Calculated properties

* ordered Ta0.5Nb0.5W in P2/m, No. 10: SCAN density of states N(E) averaged over approximately EF ± 0.2 eV 0.639 states/eV per atom
* Sc2ZrAs2Se2 in Pmmm, No. 47, under biaxial strain of +2% in the (001) plane, other dimensions fixed: DFT-LDA density of states N(E) averaged over approximately EF ± 0.2 eV 0.391 states/eV per atom, energy relative to the unstrained structure 12.52 meV atom⁻¹, direction-averaged in-plane stress σip (positive for tension) 4.616 GPa
* Ge4SiC3 in P3m1, No. 156, under 1.5 GPa pressure: GFN1-xTB (tight binding) density of states N(E) averaged over approximately EF ± 0.2 eV 0.405 states/eV per atom
* LiHfAu2 in Fm-3m, at 2 GPa: DFT (PBE) density of states N(E) averaged over approximately EF ± 0.2 eV 0.546 states/eV per atom, Fermi-surface average of vF 6.453 10⁵ m/s
* L10 NiFe in P4/mmm, No. 123, ε_biax = +1% in the (001) plane: DFT (r2SCAN) density of states N(E) averaged over approximately EF ± 0.2 eV 0.644 states/eV per atom, Fermi-surface average of vF 4.715 10⁵ m/s, near-EF spin polarization -55.13 %, largest on-site spin moment 2.934 Bohr magnetons, energy relative to the unstrained structure 1.035 meV atom⁻¹, direction-averaged in-plane stress σip (positive for tension) 2.113 GPa [lab value: unstrained NiFe (alloy, Fm-3m): ordered moment 2.6 μB (for Fe, neutron diffuse scattering)]
* VN (vanadium nitride) in Fm-3m, No. 225, under 10 GPa pressure: DFT-LDA density of states N(E) averaged over approximately EF ± 0.2 eV 0.788 states/eV per atom, Fermi-surface average of vF 4.668 10⁵ m/s
* Pt4AgAuIn2 in P4/mmm, No. 123: DFT (PBEsol) density of states N(E) averaged over approximately EF ± 0.2 eV 0.186 states/eV per atom
* B20 PtAl in P213, No. 198, under 8 GPa pressure: DFT (r2SCAN) (remark: doubtful) density of states N(E) averaged over approximately EF ± 0.2 eV 0.143 states/eV per atom
* BiPb in R-3m, No. 166: DFT (r2SCAN) (remark: doubtful) density of states N(E) averaged over approximately EF ± 0.2 eV 0.668 states/eV per atom
* Li4Rh2ZnPb in R3m, No. 160: DFT (PBE) density of states N(E) averaged over approximately EF ± 0.2 eV 0.317 states/eV per atom
* In (indium) in Im-3m, No. 229: AM05 density of states N(E) averaged over approximately EF ± 0.2 eV 0.485 states/eV per atom, Fermi-surface average of vF 14.24 10⁵ m/s
* Na4CdTl3 in P-4m2, No. 115, ε_biax = -2% in the (100) plane: revPBE density of states N(E) averaged over approximately EF ± 0.2 eV 0.291 states/eV per atom, energy relative to the unstrained structure 2.840 meV atom⁻¹, direction-averaged in-plane stress σip (positive for tension) -0.853 GPa
* AgIn in P-6m2, +2.25% uniaxial strain along [11-20]: LDA+SOC density of states N(E) averaged over approximately EF ± 0.2 eV 0.320 states/eV per atom, Fermi-surface average of vF 10.72 10⁵ m/s
* SiIrGe in P63/mmc: DFT (PBE) density of states N(E) averaged over approximately EF ± 0.2 eV 0.758 states/eV per atom
* La2TiFeO6 in P4/mmm, No. 123: revPBE density of states N(E) averaged over approximately EF ± 0.2 eV 0.393 states/eV per atom, near-EF spin polarization -57.65 %
* Nb6PtPd in P4/mmm, No. 123: DFT (PBE) density of states N(E) averaged over approximately EF ± 0.2 eV 1.012 states/eV per atom